Computed values

formula; symmetry; system; theory; remark; result; observed
monoclinic TiZrGe2Si2(100) surface; C2; 4.4 Å film; DFT (r2SCAN); -; E_surf 1.3 J/m2; -
CdHgSSe; R3m; neutral S-on-Se antisite, 28-atom cell, from the pure elements; DFT-PBEsol; -; defect formation energy -0.1 eV; -
rhombohedral PbSnSeTe; R3m; -; r2SCAN+rVV10; -; "calculated largest E_g near the Fermi energy 0.484 eV; calculated HOMO-LUMO gap 0.484 eV"; -
ZrNbO4; P-4m2; -; DFT-PBEsol; -; volume per atom 11 Å³ per atom; -
trigonal Cd4S3Te; P3m1; Sb_{S} defect (site 2 of 3), 1 in 12; DFT-PBEsol; doubtful: the moment doesn't fit the electron count, so bands are partly filled on this k-mesh; calculated HOMO-LUMO gap 0.000 eV; -
hexagonal chromium disilicide; -; -; DFT-PBEsol; -; calculated bandgap energy 0.3 eV; band gap 0.3 eV (approximate value)
rutile VO2; P42/mnm; -; DFT-PBEsol; -; "mean density of states in a window of roughly ±0.4 eV centred on E_F 0.537 states/eV per atom; spin polarization ratio near the Fermi energy 71.44 %; maximum local spin moment 1.016 Bohr magnetons"; -
rhombohedral Ga3AlSc4O12; R3; -; DFT-PBEsol; -; formation energy per atom -2.9 eV atom⁻¹; -
hexagonal CuSrSb(11-20) surface; P63/mmc; 4.5 Å film; MACE-MPA-0 (machine-learned potential); -; E_surf 0.7 J/m2; -
SnGe; P3m1; -; DFT (r2SCAN); -; mean density of states in a window of roughly ±0.2 eV centred on E_F 0.124 states/eV per atom; -
monoclinic Ge2Sc2SeTe4; Cm; -; hybrid DFT (HSE06); -; calculated bandgap energy 1.1 eV; -
monoclinic aluminum orthophosphate(001) surface; P21; 4.5 Å film; DFT-PBE; -; calculated smallest valence-to-conduction band gap at the same k-point 5.503 eV; -
hexagonal Sr2KAsI2; P-6m2; -; DFT-PBEsol; -; "unit-cell edge length a 4.495 Å; length of lattice vector c 12.70 Å; calculated density 4.060 g cm⁻³; nearest-neighbor distance averaged over all atoms 3.281 Å; shortest interatomic distance d_min 3.100 Å"; -
WC-type tantalum mononitride; -; Zr_{Ta} defect, 1 in 18; DFT-PBE; doubtful; mean density of states in a window of roughly ±0.4 eV centred on E_F 0.141 states/eV per atom; -
tetragonal CuAgTi2(110) surface; P4mm; 6.7 Å film; DFT-PBE; doubtful: it includes the strain energy of another functional's geometry; E_surf 1.7 J/m2; -
cubic manganese metal(311) surface; Fm-3m; 13.6 Å film; DFT-PBEsol; doubtful; E_surf 3.7 J/m2; -
triclinic InAl5P2As3Sb; P1; -; DFT-PBEsol; doubtful: it includes the strain energy of another functional's geometry; energy relative to the composition-weighted average of Al6P2As3Sb and In6P2As3Sb in their Cm forms -2.720 meV/atom; -
WN; P3m1; neutral B interstitial, under +1% of biaxial strain in the (0001) plane, 36-atom cell; DFT-PBEsol; -; mean density of states in a window of roughly ±0.4 eV centred on E_F 0.433 states/eV per atom; -
corundum-type chromic oxide; -; -; DFT-PBEsol; -; "unit-cell edge length a 4.848 Å; length of lattice vector c 13.74 Å"; a = 4.96, c = 13.59 Å (corundum)
chalcopyrite AgInSe2; I-42d; neutral Ag vacancy, 32-atom cell; DFT-PBE; -; "calculated largest E_g near the Fermi energy 0.232 eV; calculated HOMO-LUMO gap 0.000 eV"; undoped AgInSe2 (chalcopyrite, I-42d): band gap 1.24 eV (300 K)
rhombohedral indium monotelluride; R3m; nanosheet, 1 layer; PBEsol+D3(BJ); -; cleavage energy 0.6 J/m2; -
orthorhombic Al2Ta3Sc3N2; Amm2; -; DFT-PBEsol; -; mean density of states in a window of roughly ±0.4 eV centred on E_F 0.558 states/eV per atom; -
rutile (titania); -; (001) face, 7.4 Å film; revTPSS; -; ionization potential (IP) 5.6 eV; ionisation energy 7.36 eV (single crystal, (001) face, photoelectron spectroscopy)
trigonal copper gallium selenide; P3m1; -; PBE+D3(BJ); -; mean density of states in a window of roughly ±0.4 eV centred on E_F 0.201 states/eV per atom; -